Computed values

[PBEsol] B1 cadmium oxide, (111) biaxial strain, ε = -1.5% (remark: without LO-TO splitting): highest zone-center phonon frequency = 271 cm⁻¹ [experimental value: unstrained CdO (rocksalt, Fm-3m): highest zone-centre phonon 262 cm⁻¹ (infrared measurements)]